BaSe2O5 [C2/c], neutral O vacancy (site 3 of 3), 32-atom cell, from the pure elements / r2SCAN+D3(BJ) / defect formation enthalpy ΔHf 2.57 eV
Ru₄Li₃NaO₈ [C2/m, monoclinic] / r²SCAN / DOS within ~0.4 eV of EF 0.457 states/eV per atom / energy of mixing ΔE_mix (reference states: LiRuO₂ and NaRuO₂, both in space group Pnnm) 3.725 meV per atom
SnNiPt₃Pd₃ [Amm2, orthorhombic] / PBEsol (remark: doubtful: the average over energy may be far from the value at the Fermi level itself, and can even change the other way) / DOS within ~0.4 eV of EF 1.263 states/eV per atom
FeCo (110) surface [Pm-3m, cubic], 5.9 Å thick film / r²SCAN / surface energy per unit area 2.72 J/m²
InFe₂Ba₃O₉ [P-3m1, trigonal], Al_{Fe} center, site fraction 1/4 / r²SCAN / DOS within ~0.4 eV of EF 0.303 states/eV per atom / net μ_spin per cell 9.93 μB / largest single-site spin moment (m_max) 2.818 μB
SnSiGe₂ [P-4m2, tetragonal], Pb_{Si} center (site 2 of 2), site fraction 1/6 / AM05 (remark: doubtful: it includes the strain energy of another functional's geometry) / substitutional energy 0.52 eV
NiPtCo₂ [I4/mmm, tetragonal] / PBEsol / DOS within ~0.4 eV of EF 1.162 states/eV per atom / spin polarisation of the electronic states near the Fermi level -62.37 % / largest single-site spin moment (m_max) 1.783 μB
ZnAuY₂ [P4/mmm, tetragonal], Cd_{Au} center, site fraction 1/8 / HSE06 / DOS within ~0.4 eV of EF 0.524 states/eV per atom
Y2TaNbN4O2 [Pm] / r²SCAN (remark: doubtful) / electron band mass 1.13 mₑ
Zn₄Rh₅Mg (110) surface [P4/mmm, tetragonal], 6.4 Å thick film / BLYP (remark: doubtful: it includes the strain energy of another functional's geometry) / surface energy per unit area 1.29 J/m²
Ga₄In₂Te₃SSe₂ [Cm, monoclinic] / r2SCAN-L (remark: doubtful: it includes the strain energy of another functional's geometry) / energy of mixing ΔE_mix (reference states: InGa₂Te₂Se and InGa₂S₂Se, both in space group Cm) 16.97 meV per atom
Cd₃BeO₄ [Pmn2₁, orthorhombic] / r²SCAN / lattice constant a 6.667 Å / b 5.839 Å / c-axis lattice parameter 5.415 Å
Co₂CaSi₂N [I4/mmm, tetragonal] / PET-OMat-S (machine-learned potential) / bulk modulus B0 143 GPa
calcium titanate-type Al₂MgO₄ / rigid-ion Morse (force field) / V/N 8.5 A^3/atom; vs lab value: Al2MgO4 (Fd-3m): volume = 9.87 Å³/atom (diffraction)
RhGeTe (001) surface [Pbca, orthorhombic], 11.5 Å thick film / HISS / ionization potential 5.71 eV
Nb₂TaLiO₈ [P-1, triclinic] / PBEsol / shear modulus (VRH average) 60.79 GPa / E_VRH 153.5 GPa / maximum zone-centre phonon frequency ω_max of the modelled cell 895.9 cm^-1 / energy of mixing ΔE_mix (reference states: LiNb₃O₈ and LiTa₃O₈, both in space group P21/c) -0.223 meV per atom / Hill-averaged Poisson ratio 0.263 / polycrystalline P-wave velocity 5.567 km s⁻¹
Si₆GeSn₅ [Cm, monoclinic] / rev-vdW-DF2 / DOS within ~0.4 eV of EF 0.133 states/eV per atom
Cu₂LaAsP [Cmcm, orthorhombic] / PBEsol / V/N 17.3 A^3/atom
Bi₂Ni₂ZrMg [I-42d, tetragonal] / PET-OMat-S (machine-learned potential) / lowest zone-center optical phonon frequency (negative if imaginary) 70.84 cm^-1
Pd₂NiPt₃Ca₃Ge₆ [F222, orthorhombic] / PBEsol / V/N 18.1 A^3/atom
Rb3NiF7 [P4/mbm], O substituting for F (6-fold site), 1 in 28 / r2SCAN+rVV10 (remark: doubtful: the moment doesn't fit the electron count, so bands are partly filled on this k-mesh) / net μ_spin per cell 1.775 μB / largest single-site spin moment (m_max) 1.363 μB
4Ha-TaSe₂, ultrathin sheet, thickness of 2 layers / r2SCAN+rVV10 / cleavage energy Ecl 0.39 J/m²
Mo₂MgCaO₈ [P2, monoclinic] / LDA (remark: doubtful: it includes the strain energy of another functional's geometry) / energy of mixing ΔE_mix (reference states: MgMoO₄ and CaMoO₄, both in space group P2/c) 21.40 meV per atom
Hf₆Sb₂As, thin (10-10)-oriented layer, slab thickness of about 13 Å, surface indexed in the ordered cell / HSE06 / WF 4.01 eV
CrTl₂AgCl₆ [C2/m, monoclinic] / PBEsol (remark: doubtful) / electron band mass 0.80 mₑ
BiPd₄Pt₄ [I4/mmm, tetragonal], neutral Bi_{Pd} center, relative to the pure elements, supercell of 27 atoms / PBEsol / defect formation enthalpy ΔHf 0.57 eV
AlTi₂ (10-10) surface [P6₃/mmc, hexagonal], 7.8 Å thick film / r²SCAN / WF 3.98 eV
Cu₃Co₂Ti₃ [P-62m, hexagonal], Ag_{Cu} center, site fraction 1/9 / LDA / DOS within ~0.4 eV of EF 0.728 states/eV per atom
MoNb₂TaGe₈ [Pm, monoclinic], neutral v_{Ge} center (site 8 of 8), 24-atom supercell / r²SCAN / DOS within ~0.4 eV of EF 0.490 states/eV per atom
K₂HOCl (100) surface [P2₁/m, monoclinic], 12.1 Å thick film / r²SCAN / conduction band minimum below the vacuum level 0.53 eV
Al₄Ga₂CdLa [P4/mmm, tetragonal] / LDA / DOS within ~0.4 eV of EF 0.380 states/eV per atom
Al₂Ga₅P₄Sb₃ [Cm, monoclinic], neutral Al_{Ga} center (site 4 of 5), 42-atom supercell / r²SCAN / computed HOMO-LUMO energy gap ΔEHL 0.000 eV